| Crystal | Space group | Case | Method | Remark | Result | expt. |
|---|---|---|---|---|---|---|
| tetragonal Y4Pd4InBi | P4/m, No. 83 | - | WC | - | density of states within about 0.2 eV of the Fermi level 0.640 states/eV per atom | - |
| MgO | Fm-3m | - | GGA-PBEsol | - | static permittivity 10 | static permittivity 9.8 (at 10 GHz) |
| orthorhombic Hf3GeO8 | Cmmm, No. 65 | - | r²SCAN | - | computed band gap 1.9 eV | - |
| hexagonal B4N3As | P-6m2, No. 187 | - | r2SCAN+D3(BJ) | - | computed smallest direct gap 0.223 eV | - |
| rhombohedral Ni6MnO8 | R-3m, No. 166 | (0001) in-plane biaxial strain of +0.5% | GGA-PBE | - | lattice constant a 5.953 Å; lattice constant c 14.27 Å; density 6.087 g/cm³; mean distance to the nearest neighbour 2.010 Å; shortest distance from Ni to its first shell of neighbours 2.084 Å; longest distance from Ni to its first shell of neighbours 2.098 Å | - |
| Sb | Pm-3m | at 3 GPa | LDA+SOC | - | mean Fermi velocity 15.95 10⁵ m/s | - |
| rhombohedral AuCrS2 | R-3m, No. 166 | - | GGA-PBE | not the ground state | energy of formation -0.2 eV per atom | - |
| rhombohedral InGaPAs | R3m, No. 160 | uniaxially strained by +1.5% along [11-20], zero transverse strain | MACE-MPA-0 (machine-learned potential) | - | energy relative to the unstrained cell 1.926 meV/atom; uniaxial stress, positive in tension 1.607 GPa | - |
| wurtzite ZnO | - | ε_[11-20] = +0.5%, uniaxial | GGA-PBEsol | - | lattice constant a 3.236 Å; lattice constant c 5.218 Å; density 5.691 g/cm³; mean distance to the nearest neighbour 1.974 Å; shortest distance from O to its first shell of neighbours 1.974 Å; longest distance from O to its first shell of neighbours 1.981 Å | unstrained ZnO (wurtzite, P63mc): a = 3.25, c = 5.21 Å (300 K); unstrained ZnO (zincite, P63mc): density 5.675 g/cm³ (298 K, theoretical, from X-ray diffraction) |
| hexagonal HfWN2 | P-6m2, No. 187 | shear strain of +3.38% between the [0001] and [11-20] directions | GGA-PBEsol | - | density of states within about 0.2 eV of the Fermi level 0.335 states/eV per atom; mean Fermi velocity 2.748 10⁵ m/s; energy relative to the unstrained cell 6.382 meV/atom; shear stress 5.631 GPa | - |
| Cu2GaAlO4 | P-3m1 | on the lattice of Cu2InAlO4 | r²SCAN | - | computed band gap 1.0 eV | unstrained CuAl0.5Ga0.5O2 (alloy, R-3m): band gap 2.84 eV (optical absorption) |
| murashkoite (FeP) | - | (010) in-plane biaxial strain of +1% | WC | - | largest spin moment on one atom 0.561 μB | unstrained FeP (Pnma): ordered moment 0.37 μB (for Fe, 4.2 K, Fe II site) |
| Ge5C3 | Cm | +3% biaxial strain in the (001) plane, other dimensions held | GGA-PBEsol | - | mean distance to the nearest neighbour 1.934 Å; shortest distance from Ge to its first shell of neighbours 2.001 Å; longest distance from Ge to its first shell of neighbours 2.434 Å | - |
| rhombohedral PtNiO2 | R-3m, No. 166 | - | SCAN | not the ground state | computed band gap 0.0 eV | - |
| orthorhombic Sn3Si2C3 | Amm2, No. 38 | - | LAK | - | density of states within about 0.2 eV of the Fermi level 0.325 states/eV per atom | - |
| Li2MnF6 | P-3m1 | - | r²SCAN | - | largest spin moment on one atom 2.850 μB | - |
| orthorhombic Mg3PAs | Cmme, No. 67 | ε_[001] = -1.2%, uniaxial | optB88-vdW | doubtful: the cell isn't fully relaxed | volume 23 Å³ per atom | - |
| monoclinic Mg2Zn3O5 | Cm, No. 8 | (001) in-plane biaxial strain of -1% | GGA-PBE | - | mean electron mass 0.24 electron masses | - |
| Na2TaNbO6 | R3 | - | r²SCAN | - | energy of formation -2.8 eV per atom | - |
| LiNO3 | R-3c | +0.75% uniaxial strain along [11-20] | GGA-PBEsol | - | lowest optical phonon at the zone centre (negative if imaginary) 129.1 cm⁻¹; mean electronic relative permittivity 2.708; long-wavelength refractive index (mean over directions) 1.646 | unstrained LiNO3 (R-3c): refractive index 1.435 (at 589 nm, along c) |
| In2GaAlP4 | P-4m2 | - | GGA-PBE | - | bulk modulus 69 GPa | - |
| tetragonal Rb5PI2 | P4/mmm, No. 123 | - | PET-MAD-S 1.6 (machine-learned potential) | doubtful: it relaxed to a cell whose proportions differ from the given one's by over 8% | elastic constant C11 15.15 GPa; elastic constant C12 -2.68 GPa; elastic constant C13 1.58 GPa; elastic constant C33 3.85 GPa; elastic constant C44 0.16 GPa | - |
| orthorhombic Ba2ZrTiO6 | Amm2, No. 38 | (001) in-plane biaxial strain of +3% | GGA-PBE | - | volume 15 Å³ per atom | - |
| monoclinic W2Mo2S7Se | Pm, No. 6 | (001) in-plane biaxial strain of -0.8% | vdW-DF2 | - | computed band gap 0.9 eV | - |